Computed values

Crystal, Symmetry, System, Functional, Remark, Result, measured
a-InGaZnO4, -, "Zn atom (neighbours O at 1.88, 1.98 and 2.06 Å; H at 1.71 Å; nearest metal Ga at 2.81 Å; 1.71 Å from the defect) at an O vacancy holding one H (charge +1; as H on metal; the missing O was bonded to 1 Ga and 2 Zn; nearest metals Zn at 1.9 Å, Zn at 2.1 Å, Ga at 2.1 Å, Zn at 2.8 Å and In at 3.3 Å)", HSE06 on r2SCAN geometries, "such values missed their lab check; a learned potential made the glass; includes a lasting rearrangement of the glass; the sign means little, as η is near 1", C_Q (e²qQ/h) of ⁶⁷Zn -21.0 MHz; quadrupole asymmetry parameter η 0.97, -
Mg-substituted wurtzite ZnO (50% cation-site substitution), -, "(0001)-oriented film at +1% biaxial strain, single Zn24Mg24O48 special quasirandom structure", r2SCAN+rVV10, not checked against measurements, "static dielectric tensor component ε_11 = ε_22 at constant strain (3 ∥ c) 6.79; c-axis static dielectric constant, strain-clamped 8.12", -
bcc W(100) roughened by 0.5 monolayer of its own atoms on random lattice sites, -, "mean of 2 samples, 161 Å² surface cell", PBEsol + SOC + Boltzmann transport, the same calculation in r2SCAN missed its lab check; the bare face reconstructs in this cell, "1 - p (0 for a specular surface) 0.762; resistivity increase due to surface scattering times film thickness, per surface, for thick films 15.41 μΩ cm nm", -
"bare NiSi(010), in the setting Pnma, whose b is the shortest axis", -, "Cl atom (bonded to Si, and to Si of the surface) of intact adsorbed SiCl4, coverage 0.89 per nm²", PBEsol ΔSCF on r2SCAN+rVV10 geometries, "not checked against measurements; the thin slab distorts; the surface is metastable, as it has a lower form; at best metastable, as a reacted form is lower", Cl 2p3/2 XPS chemical shift referenced to Cl bonded to Si in the free SiCl4 molecule after addition of the adsorbate-free surface's work function -2.31 eV, -
slab of Si(111) whose top-layer atoms are each capped with one H, -, "etch step (*Si)3Si• + CH3Cl(g) → (*Si)3SiCl + CH3(g) (the dangling bond taking Cl from CH3Cl), A_cell = 1.15 nm²", HSE06-D3(BJ)//r2SCAN+rVV10 with a CCSD(T) cluster correction, this method missed its lab check on barriers; semilocal DFT tends to lower or remove radicals' barriers, "ΔE‡ relative to the adsorbed reactants 0.55 eV; transition-state energy minus the sum of the isolated reactant energies 0.33 eV; reverse activation barrier with respect to the adsorbed final state 0.96 eV; overall activation energy (maximum energy rise from any state to any later state, desorption included) 0.55 eV", -
pristine α-Al2O3(0001), -, "C atom (bonded to 3 H and C; C-C 1.48 Å) of intact adsorbed acetylacetone (enol), surface coverage 0.73 nm⁻²", HSE06 ΔSCF on r2SCAN+rVV10 geometries, "at best metastable, as a reacted form is lower", "C 1s core-level binding energy (CLBE, from the surface's pre-adsorption vacuum level, aligned to one measured peak) 290.74 eV", -
Al2Ti, Cmmm, axes a < c < b, r²SCAN, -, lattice parameter along the a axis 3.914 Å; lattice constant b 12.075 Å; lattice parameter c 3.991 Å, "a = 3.959, b = 12.094, c = 4.032 Å (diffraction, on the paper's own axes)"
"tetragonal (P42/nmc) HfO2 with Al on 6.25% of the cation sites and compensating vacancies on 1.56% of the O sites, with the dopants filling adjacent cation planes in turn, normal to the polar phase's b axis", -, "stress-free, Hf30Al2O63 cell", HSE06 on r2SCAN+rVV10 geometries, not checked against measurements, calculated energy band gap (counting any defect levels) 6.07 eV, -
individual ruthenium adatom on a two-monolayer pseudomorphic palladium film on Mo(110), -, -, GGA-PBEsol, "the same calculation in r2SCAN+rVV10 missed its lab check on metal adatoms; the adatom is metastable, as it's lower once it enters or rearranges the surface; the adatom is partly embedded, or the surface buckles under it; probably depends on the cell's size; the added element's arrangement is assumed", adsorption energy referenced to the isolated gas-phase atom (negative if bound) -5.164 eV, -
InGaZnO4 (R3m) with Si on 25% of the In sites (3.1×10²¹ cm⁻³), -, "crystal with Ga and Zn in separate layers, periodic array of neutral dopants, at the undoped r2SCAN lattice, no spin-orbit coupling", r²SCAN, the same calculation in HSE06 missed its lab check, c-axis optical effective mass of the undoped host at the same electron density in the rigid-band approximation 1.01 mₑ; Drude effective mass transverse to the c axis of the dopant-free host with the same number of electrons in rigid bands 0.561 mₑ, -
decomposition of surface-bound Ru(cyclo-CH2CHCHCHCHCH) to adsorbed Ru and adsorbed cyclo-CH2CHCHCHCHCH on ruthenium (10-15), -, -, rev-vdW-DF2, DFT didn't follow the whole path, ruthenium-carbon distance in the activated complex (bond being broken) 3.00 Å; modulus of the imaginary harmonic frequency of the transition structure on a rigid slab 21 cm^-1; Bader charge on the adsorbate in the transition state (net) -0.54 e; ZPE(TS) − ZPE(reactant state) -0.08 eV, -
amorphous In-Ga-Zn oxide (In:Ga:Zn = 2:1:1), -, "In atom (with a share of the trapped electrons; neighbours O at 2.17, 2.30, 2.33, 2.36 and 2.43 Å; nearest metal Ga at 2.76 Å; 2.96 Å from the defect) at interstitial H (charge -1; as a hydroxyl; nearest metals Zn at 2.5 Å, Ga at 2.8 Å, In at 2.8 Å, In at 3.0 Å and In at 3.0 Å)", r²SCAN, "a learned potential made the glass; it may ionize in a larger cell; metals trap two of the electrons, and in HSE06 such forms are almost never as stable as charge +1", number of s electrons gained within the atom's sphere on introducing the defect 0.08, -
OsAl, #221, Al-on-Os antisite defect, r2SCAN + dilute-defect thermodynamics, not checked against measurements; uses lower magnetic states in which it wasn't relaxed, "effective defect formation energy E_f,eff from the local Arrhenius slope of concentration at 300 °C, stoichiometric compound 1.00 eV; apparent activation energy of defect formation at 300 °C for a 0.2 at.% Al excess 0.00 eV; apparent activation energy of defect formation at 300 °C for a 0.2 at.% Os excess 2.01 eV", -
short-circuited Cu(001)/PbTiO3(001)/Cu(001) capacitor with a tetragonal P4mm film, -, "17 cation planes thick, ending in PbO, fcc Cu strained to fit the film, abrupt single-domain model, planes counted from the interface that the polarization points away from", r2SCAN+rVV10, not checked against measurements; the electrode is strained by up to 8.7%, out-of-plane polar shift between the cation and anion sublattices at cation layer 1 0.41 Å; out-of-plane polar shift between the cation and anion sublattices at cation layer 2 0.23 Å; out-of-plane polar shift between the cation and anion sublattices at cation layer 3 0.39 Å; out-of-plane polar shift between the cation and anion sublattices at cation layer 4 0.28 Å; out-of-plane polar shift between the cation and anion sublattices at cation layer 5 0.37 Å; out-of-plane polar shift between the cation and anion sublattices at cation layer 6 0.28 Å, -
bixbyite diindium trioxide, -, "Zn replacing In, 24d site, 6-fold O coordination, mean distance 2.19 Å", HSE, -, "r_min(Zn–O), charge state q = +2 1.98 Å; Zn dopant offset from the lattice site at q = +2 0.43 Å; r_min(Zn–O), charge state q = +1 2.06 Å; Zn dopant offset from the lattice site at q = +1 0.27 Å; r_min(Zn–O), charge state q = -1 2.09 Å; Zn dopant offset from the lattice site at q = -1 0.03 Å", -
bare Ir(111), -, "reaction SiH3* → SiH2* + H* (further dissociation; following SiH4 → SiH3* + H*; the grafted Si is bonded to three Ir of the surface), 1.02 nm² cell", RPBE//r2SCAN+rVV10, "not checked against measurements; a ligand had already left the adsorbed group, unlike in the equation; the starting fragment isn't quite the equation's", energy of reaction -0.51 eV; ΔE_r to the product at the lowest-energy site found -0.57 eV, -
a Si dangling bond (backed by two N and one O) near the interface of Si4O5N2 on Si(001), -, "1.9 Å into the amorphous Si4O5N2 from interface 1, total charge 0, reaction: Si-H + HCl → Si-Cl + H2", r2SCAN + harmonic transition-state theory, one path at one site in one model; only H's modes are counted; no tunnelling; not checked against measurements, "forward H/D kinetic isotope effect at 125 °C 2.0; forward H/D kinetic isotope effect at 400 °C 1.7; kinetic isotope effect on the reverse rate constant, k_H/k_D, at 125 °C 1.4; kinetic isotope effect on the reverse rate constant, k_H/k_D, at 400 °C 1.6", -
isolated neutral He–Cs diatomic system, -, "state: lowest found, energy reference: free atoms", scalar-relativistic PBE0, not checked against measurements, energy relative to the separated atoms at R = 0.35 Å 667.4 eV; energy relative to the separated atoms at R = 0.4 Å 485.7 eV; energy relative to the separated atoms at R = 0.45 Å 365.7 eV; energy relative to the separated atoms at R = 0.5 Å 281.8 eV; energy relative to the separated atoms at R = 0.6 Å 173.1 eV; energy relative to the separated atoms at R = 0.7 Å 109.2 eV, -
Mo vacancy on Mo/Si-terminated A15 Mo3Si(211), -, "without reconstruction, thermodynamically most stable termination", RPBE, the same calculation in r2SCAN missed its lab check on pure metals' adatoms; a lower path may exist; this ideal face wouldn't be stable in equilibrium, "diffusion barrier E_m along [01-1] 2.62 eV; activation energy for diffusion along [01-1] (formation + migration), stoichiometric crystal at 300 °C 3.12 eV", -
clean (100) surface of TiN, -, "surface Ti atom (bonded to 5 N, and to N of the adsorbate; 0.1 Å below the adsorbate-free surface's top heavy atom) beside intact adsorbed 1,2,4-triazole, surface coverage 0.86 nm⁻²", r2SCAN ΔSCF on r2SCAN+rVV10 geometries, "its lab check passed, but had no case like this", "titanium 2p3/2 core-electron binding energy shift (ΔCEBE) from the same level in the substrate 0.12 eV; Ti 2p3/2 CLS in the initial-state approximation, relative to the substrate peak 0.19 eV; screening component of the substrate-referenced titanium 2p3/2 binding-energy shift -0.07 eV", -
gas-phase reaction Ta(NEt)(OiPr)3 → Ta(NEt)(OH)(OiPr)2 + propene, -, -, PBE0-D3(BJ), -, "size of the imaginary frequency along the reaction coordinate at the transition state 1599 cm^-1; internuclear distance of the partially broken C-H bond in the activated complex 1.282 Å; internuclear distance of the partially broken O-C bond in the activated complex 2.116 Å; d_TS(O-H), forming bond 1.391 Å", -
Nd-substituted polar orthorhombic HfO2 with Nd on 6.25% of cation sites and 1.56% of the O sites vacant to compensate it, -, "(001)-oriented film at -2% biaxial strain, single Hf30Nd2O63 special quasirandom structure", r²SCAN, not checked against measurements, "mean static relative permittivity at constant strain 20.9; static dielectric constant normal to the film at fixed strain 22.9; average high-frequency dielectric constant ε_∞ 4.70; low-frequency dielectric constant along [100], the long axis, at constant strain 18.4; static dielectric constant along b at fixed strain 21.5; static dielectric constant along the polar c axis at fixed strain 22.9", -
gas-phase dissociation Ga(NMe2)3⁺ → Ga(NMe2)2⁺ + NMe2, -, -, ωB97M-V//ωB97X-D3(BJ), not checked against measurements, 0 K dissociation energy 2.04 eV, -
"fluorinated β-Ga2O3(010), with 11.6 F per nm²", -, "top Ga atom (originally bonded to 3 F and 2 O) carrying 3 OiPr (the surface has 3 F fewer), 1.37 nm² cell", r2SCAN+rVV10, "a state may be metastable; the surface is metastable, as it has a lower form", atoms-in-molecules (AIM) Bader charge of Ga 2.04 e; total Bader charge on the ligands -1.76 e; outward relaxation of the Ga atom 0.16 Å; shortest gallium–surface bond length 1.90 Å; residual coordination number of the Ga atom to the surface 3, -
"Si0.5Ge0.5(100)-(2×1) with one H on each dimer atom, after exchanging 0.8 H per nm² for Br", -, "reaction H(surface) + HBr(g) → Br(surface) + H2(g), 1.23 nm² slab cell", r2SCAN+rVV10, this method missed its lab check on metals; one random arrangement of the alloy, average ΔE of reaction over the coverage range from zero to the present coverage -0.93 eV, -
wurtzite gallium mononitride, -, "native N interstitial, charge +2, spin 1/2, about C1 symmetry, nucleus: Ga with 4 N at 1.87 to 2.12 Å, 2.12 Å from the atom with the most spin", PBEsol on HSE06 geometries, -, C_Q(⁶⁹Ga) 84.2 MHz; spin density integrated over the atom's Voronoi cell 0.005 electrons, -
moly disilicide, #139, Sn replacing Mo, r²SCAN, -, "ΔV_rel, 225-site supercell 12.1 Å³; shortest defect–Si distance 2.74 Å; Bader charge of the Sn defect atom 0.39 e", -
amorphous In-Zn oxide (In:Zn = 2:1), -, "In atom (bonded to 5 O; to 6 O without the defect; 3.96 Å from the defect) at interstitial H (charge -1; as a hydroxyl; nearest metals Zn at 2.5 Å, Zn at 2.6 Å, In at 2.6 Å, In at 2.6 Å and In at 2.8 Å)", LAK on r2SCAN geometries, "such values missed their lab check, which had only other elements; a learned potential made the glass; it may ionize in a larger cell; metals trap two of the electrons, and in HSE06 such forms are almost never as stable as charge +1; includes a lasting rearrangement of the glass", ¹¹⁵In quadrupolar coupling constant C_Q 67 MHz, -
adsorbed CH3C(CH)CH on Al/Rh-terminated RhAl(110), -, -, rev-vdW-DF2, -, net QTAIM charge on the adsorbate -1.26 e; adsorption-induced work function change at a coverage of one adsorbate per 1.01 nm² -0.59 eV; highest harmonic vibrational frequency of the adsorbate 3025 cm^-1, -
"freestanding (011)-oriented Hf0.5Zr0.5O2 thin film 8 cation layers thick, cut from the ferroelectric orthorhombic Pca2_1 phase", -, "c-axis polarization, alternating hafnium and zirconium planes, NH3 uptake of 3 per 37 Å² per side", LDA on r2SCAN+rVV10 geometries, "not checked against measurements; includes the effect of the field from its faces' net charge; rough, as the bare film leaves this phase", "integral adsorption energy per NH3, starting from the uncovered film (negative for exothermic uptake) -1.057 eV", -
hydrolysis of the B–F bond in [B(OH)F2–F]⁻ by H2O in aqueous solution, -, "3 further explicit waters, in pure water, dissociative path", LC-ωPBE-D3(BJ)/SMD//B3LYP-D4, "this method missed its lab check; no saddle was found, so a constrained structure stands in for it", "Gibbs energy of the first transition state relative to the separated reactants (B-F breaks, 25 °C) 95.2 kJ/mol", -
gas-phase dissociative ionization e⁻ + HfCp2(NH2)2 → HfCp(NH2)2 + Cp⁺ + 2 e⁻, -, -, B2GP-PLYP-D3(BJ)//ωB97X-D3(BJ), not checked against measurements, thermochemical threshold at 0 K 12.33 eV, -